Simulation summary

Crystal  Symmetry  System  Method  Remark  Result  measured
RbNaS  P4/nmm  -  r²SCAN  -  average volume per atom 28 Å3/atom  volume 27.78 Å³/atom (diffraction)
PtNi  R-3m  +1% biaxial strain in the (11-20) plane, other dimensions held  r²SCAN  without LO-TO splitting  highest-frequency Γ mode without LO–TO splitting 216 cm^-1  -
AlNbO$_4$ (aluminium niobate)  I$\bar{4}$m2  -  r²SCAN  doubtful  CBM effective mass 0.57 m_0  -
indium bismuth oxide InBiO$_4$  P2/c  (001)-plane biaxial strain: -1.5%  r²SCAN  -  average volume per atom 13 Å3/atom  -
Cu3NbSe2Te2  Cmm2  -  GGA-PBEsol  -  formation energy per atom -0.4 eV/atom  -
MgTiPtPd intermetallic  F$\bar{4}$3m  -  HSE12s  -  average volume per atom 15 Å3/atom  -
cesium gold arsenide Cs$_2$AuAs  Cmcm  (001)-plane biaxial strain: +1.5%  LDA  doubtful: it relaxed to a cell whose proportions differ from the given one's by over 8%  calculated electronic band gap 0.7 eV  -
MgZr2Rh  P4mm  -  MS-B86bl  -  formation energy per atom -0.4 eV/atom  -